Calculated properties

compound  symmetry  case  functional  remark  top optical phonon [cm-1]  observed
MoSi6W2  C222  (100) plane strained biaxially by +0.5%  PBEsol  without LO-TO splitting  415  -
wurtzite cadmium(II) telluride  P63mc  -  r2SCAN  without LO-TO splitting  142  CdTe (F-43m): highest zone-centre phonon 141 cm⁻¹ (Raman scattering)